Calculated properties

Calculations on tetragonal MgHgSe₂ (No. 122) (-2% uniaxial strain along [001]) with DFT-PBEsol yield a calculated band gap of 0.68 eV. With RPA@r2SCAN, we obtain for tetragonal MoIr₂Zn (No. 123) an E_f of -0.31 eV per atom. Calculations on tetragonal InGaBi₂ (No. 122) with PET-MAD-S 1.6 (machine-learned potential) yield a bulk modulus B_0 of 36 GPa. With PET-MAD-S 1.6 (machine-learned potential), we obtain for monoclinic TaWRu₄Ag₂ (No. 12) a cell volume per atom of 14.9 Å³ per atom. With GFN1-xTB (tight binding), we obtain for AlAs (-1% biaxial strain in the (111) plane) a cell volume per atom of 21.4 Å³ per atom. In experiments on unstrained AlAs (F-43m), the volume is 22.67 Å³/atom (diffraction). Calculations on monoclinic Mg₂Cd₄S₃Se₃ (No. 10) with HSEsol yield a calculated smallest valence-to-conduction band gap at the same k-point of 1.324 eV. With PET-OMAD-S (machine-learned potential), we obtain for tetragonal Ag₂CdSiSe₄ (No. 121) a lowest optical phonon frequency at Γ (imaginary shown as negative) of 33.47 1/cm. With OFR2, we obtain for cubic Rh₃Ru (No. 221) (on the lattice of Rh3Co) a near-Fermi-level density of states (DOS, window half-width ≈ 0.2 eV) of 1.104 states/eV per atom and a Fermi velocity averaged over the Fermi surface of 5.536 10⁵ m/s.